We ran PBEsol on Sn4S5SeTe2 (space group Cm) (biaxially strained by +3% in the (010) plane) and found that its average volume per atom is 26.9 Å^3/atom.

When Zn3Al2Ge3N8 (space group Cmm2) is calculated with PBEsol, the a is 6.369 angstrom, the b-axis lattice constant is 6.373 angstrom, the cell parameter along the c axis is 8.905 angstrom, the calculated density is 5.330 g/cm³, the average nearest-neighbour interatomic distance is 1.857 angstrom and the shortest N–X distance (X in the first shell) is 1.790 angstrom.

We ran AM05 on HfZrTi2Si8 (space group Cm) and found that its calculated energy gap is 0.00 eV.

We ran PBE on Na2PtO3 (space group Fddd) (-3% biaxial strain in the (001) plane) and found that its a is 6.272 angstrom, its b-axis lattice constant is 8.798 angstrom, its cell parameter along the c axis is 19.39 angstrom, its calculated density is 7.177 g/cm³, its average nearest-neighbour interatomic distance is 2.135 angstrom and its shortest O–X distance (X in the first shell) is 2.060 angstrom. Experiment gives Na2PtO3 (Fddd) a = 6.282, b = 9.062, c = 18.838 Å (diffraction, on the paper's own axes).

We ran PBE on CsPb2Cl5 (space group I4/mcm) (at 3 gigapascals) and found that its calculated energy gap is 3.72 eV. Experiment gives CsPb2Cl5 (I4/mcm) an optical gap of 4.27 eV (from a direct Tauc plot, at an unstated temperature, by optical absorption, on a thin single-crystal plate).

When HfPtS4 (space group P2/m) (-0.8% biaxial strain in the (001) plane) is calculated with MACE-MPA-0+D3(BJ) (machine-learned potential), the average volume per atom is 19.7 Å^3/atom.

When SbFeO3 (space group R3c) (AFM stacking of FM (0001) layers) is calculated with r2SCAN (remark: doubtful: it includes the strain energy of another functional's geometry), the energy relative to the ferromagnetically initialized state is -908.2 meV per Fe atom.

We ran PBEsol on CdMnSeTe (space group R3m) (uniaxially strained by +2% along [0001]) (remark: not the ground state; doubtful: the gap is so narrow that the bands may be inverted) and found that its me* is 0.72 m_0.

We ran PBE on cubic ZrO2 (space group Fm-3m) and found that its me* is 0.78 m_0.

When HfPt2CoSi4 (space group Pm) is calculated with PET-OMat-S (machine-learned potential), the lowest zone-centre optic mode frequency (negative when imaginary) is 64.79 1/cm.

When zinc telluride (ZnTe) (space group P6_3/mmc) (at 1 gigapascals) is calculated with PBEsol, the average volume per atom is 22.5 Å^3/atom. When ZnTe (F-43m) at ambient pressure is measured, the volume is 28.22 Å³/atom (diffraction).

When HZO (HfZrO4) (space group P4/nbm) is calculated with GLLB-SC (remark: doubtful), the hole effective mass mh* harmonically averaged over directions is 1.768 m_0.